First-principles data

- Pd5AuCu8 (space group #38): v2-sregTM N(E) within ~0.4 eV of EF 0.416 states/eV per atom
- CaCrRh2 (space group #123): HSE magnetic moment 0.7 Bohr magnetons per atom
- AgAlZrSe4 (space group #82): SCAN+rVV10 electron effective mass m* 0.83 mₑ
- BeHg2Te3 (space group #36): PET-OMAD-S+D3(BJ) (machine-learned potential) bulk modulus 51 GPa
- AuSn2Sb3 (space group #9): r²SCAN+D3(BJ) (remark: doubtful: it includes the strain energy of another functional's geometry) enthalpy of formation 0.0 eV atom⁻¹
- Rb3K2AuSb2 (space group #166): r²SCAN+SOC electron effective mass m* 0.22 mₑ
- CsCl-type VRu, +2.4% [111] uniaxial strain: AM05 theoretical band-gap energy 0.0 eV [experiment: unstrained VRu (CsCl type, Pm-3m): band gap 0 eV (a metal, no gap)]
- C18H10Cl2 (space group P-1), at 2 GPa: r²SCAN+D3(BJ) lowest q = 0 optical phonon frequency ν_opt (minus sign if imaginary) 30.67 cm⁻¹
- Fe2Si (space group #189), 1.5 GPa: mBEEF (remark: doubtful: it relaxed to a cell whose proportions differ from the given one's by over 8%) N(E) within ~0.2 eV of EF 0.410 states/eV per atom, spin polarisation near the Fermi level -60.35 %, highest spin moment of any atom 2.482 μB
- Ga2AlAs3 (space group #8): HSE theoretical Eg^dir 1.502 eV, E_rel (reference: Cmc21 ordering, 33% unlike pairs) 0.437 meV per atom
- SbCl5 (space group #14), 1 GPa: r²SCAN+D3(BJ) distance from Cl to its farthest first-shell neighbor 2.606 Å, dilatation ΔV/V -6.923 %
- Cs2LuInI6 (space group P4/mmm), P4/mmm order with 33% unlike pairs: r²SCAN D_calc 4.483 g/cm^3, average nearest-neighbour interatomic distance 3.230 Å
- Sc3PtAu2 (space group #123): r²SCAN a-axis lattice constant 3.356 Å, c 10.02 Å, D_calc 10.66 g/cm^3, average nearest-neighbour interatomic distance 2.889 Å
- CuAlSiTe4 (space group #82), -3% (001) biaxial strain: r²SCAN V/N 29 Å3/atom
- Ga2B2N3As (space group #156), 2 GPa: rev-vdW-DF2 spectral reflectance at 589 nm 60.81 %, index of refraction at 589 nm 1.046, 589 nm extinction coefficient 2.548, index of refraction at 193 nm 1.474, 193 nm extinction coefficient 1.777
- Y4HfRh5 (space group #123), +1% [001] uniaxial strain: r²SCAN a-axis lattice constant 3.328 Å, c 17.58 Å, D_calc 8.943 g/cm^3, average nearest-neighbour interatomic distance 2.890 Å, minimum first-shell coordination distance d_min of Hf 2.795 Å, distance from Hf to its farthest first-shell neighbor 2.795 Å
- CoNiAl2 (space group #225): PBEsol+SOC N(E) within ~0.2 eV of EF 0.698 states/eV per atom, highest spin moment of any atom 0.307 μB, max. abs. orbital moment on a single atom 0.016 μB
- Y3Cu2Pd2Ga4 (space group #8), +1.5% (001) biaxial strain: r²SCAN a-axis lattice constant 15.95 Å, unit-cell edge length b 4.209 Å, c 6.794 Å, D_calc 7.175 g/cm^3, average nearest-neighbour interatomic distance 2.662 Å, minimum first-shell coordination distance d_min of Pd 2.552 Å
- CuGaTe2 (space group #6), -1.6% (001) biaxial strain: r²SCAN+D3(BJ) distance from Ga to its farthest first-shell neighbor 2.703 Å, relative change in the (001) interplanar spacing 1.707 %
- TaSe2 (space group #42), +1% (010) biaxial strain: rVV10 V/N 23 Å3/atom [experiment: unstrained TaSe2 (P63/mmc): volume 21.75 Å³/atom (diffraction)]
- Sc3AlO (space group Pm-3m), +3% biaxial strain in the (111) plane: r²SCAN-L V/N 17 Å3/atom
- C16H12N2O8PtS4 (space group #2), 8 GPa: DFT-LDA electron effective mass m* 0.98 mₑ
- CsAg2TlSe2 (space group #164): r²SCAN (remark: without LO-TO splitting) highest optical phonon frequency at Γ 145 cm⁻¹
- Ta2W2Ru (space group I4/mmm): HSE lowest q = 0 optical phonon frequency ν_opt (minus sign if imaginary) 107.4 cm⁻¹